Simulation summary

According to PBEsol, LuBiO3 (space group R-3) (remark: without LO-TO splitting) has an ω_max(Γ) of 549 cm-1. At the PBEsol level, Ti2Se (space group P6_3/mmc, #194) (remark: without LO-TO splitting) shows an ω_max(Γ) of 330 cm-1. At the SevenNet-0+D3(BJ) (machine-learned potential) level, silicon diselenide (SiSe2) (space group P-3m1, #164) (remark: without LO-TO splitting) shows an ω_max(Γ) of 412 cm-1. Experiment gives SiSe2 (bulk chain structure of edge-sharing tetrahedra, Ibam) a highest zone-centre phonon of 515 cm⁻¹ (Raman). At the PBEsol level, YCu5As (space group P4/mmm) (remark: without LO-TO splitting) shows an ω_max(Γ) of 216 cm-1. At the r²SCAN level, Na2LiRhCl6 (space group R3, #146) (-0.8% uniaxial strain parallel to [0001]) (remark: without LO-TO splitting) shows an ω_max(Γ) of 322 cm-1. According to PBEsol, In5Sb3S3 (space group Pmm2, #25) (remark: without LO-TO splitting) has an ω_max(Γ) of 354 cm-1. At the rVV10 level, Bi4SOSe2Cl4 (space group Cm) (+1.5% uniaxial strain along [001]) (remark: without LO-TO splitting) shows an ω_max(Γ) of 405 cm-1. At the PET-OMAD-S (machine-learned potential) level, Zn3SbI3 (space group Pm) (remark: without LO-TO splitting) shows an ω_max(Γ) of 246 cm-1. At the PBEsol level, Ta8Ni3C (space group P422, #89) (constrained to the Ta8Si3C lattice) (remark: without LO-TO splitting) shows an ω_max(Γ) of 342 cm-1. According to BEEF-vdW, Ga5As4Sb (space group R3m) (at 6 GPa) (remark: without LO-TO splitting) has an ω_max(Γ) of 281 cm-1. According to AM05, SrN6 (space group Fddd, #70) (at 2.5 GPa) (remark: without LO-TO splitting) has an ω_max(Γ) of 2161 cm-1. At the PBEsol level, In2Al3As4Bi (space group R3m, #160) (remark: without LO-TO splitting) shows an ω_max(Γ) of 352 cm-1. At the r²SCAN level, AgSbS (space group C2/m) (at 4.5 GPa) (remark: without LO-TO splitting) shows an ω_max(Γ) of 301 cm-1. At the rVV10 level, 3R-tungsten disulfide (space group R3m, #160) (shear strain of +3.6% between the [11-20] and [1-100] directions) (remark: without LO-TO splitting) shows an ω_max(Γ) of 412 cm-1. When WS2 (P63/mmc) is measured, the highest zone-centre phonon is 438 cm⁻¹ (at 300 K, by infrared reflectance, on a pressed pellet). At the rVV10 level, Si2GeSSe5 (space group P3m1, #156) (remark: without LO-TO splitting) shows an ω_max(Γ) of 437 cm-1. According to r²SCAN, ordered BeSe0.5Te0.5 (space group I-42d, #122) (biaxially strained by +2.25% in the (100) plane) (remark: without LO-TO splitting) has an ω_max(Γ) of 554 cm-1. At the HSE06 level, BaMg2Cu2 (space group I4/mmm) (remark: without LO-TO splitting) shows an ω_max(Γ) of 222 cm-1. According to r2SCAN+D3(BJ)-ATM, Sc2ZnTiO6 (space group R-3, #148) (remark: without LO-TO splitting) has an ω_max(Γ) of 719 cm-1. At the HSE06 level, Mg6Al2N (space group Fm-3m, #225) (constrained to the Mg6In2N lattice) (remark: without LO-TO splitting) shows an ω_max(Γ) of 434 cm-1. At the r2SCAN+D3(BJ) level, BCl (space group P4_2/nmc, #137) (remark: without LO-TO splitting) shows an ω_max(Γ) of 1374 cm-1. As measured, it has a highest zone-centre phonon of 1302 cm⁻¹ (Raman and infrared spectroscopy). According to PET-OMat-S (machine-learned potential), Y4Hf3ZrPb4 (space group C2/m, #12) (remark: without LO-TO splitting) has an ω_max(Γ) of 159 cm-1. At the PET-OMAD-S (machine-learned potential) level, Ag4Pt2GaSi (space group P-6m2, #187) (remark: without LO-TO splitting) shows an ω_max(Γ) of 297 cm-1. According to r²SCAN, GaScIn2N4 (space group Cm, #8) (remark: without LO-TO splitting) has an ω_max(Γ) of 620 cm-1. According to PBEsol, Y2ZrAs3 (space group I4/mmm, #139) (remark: without LO-TO splitting) has an ω_max(Γ) of 230 cm-1.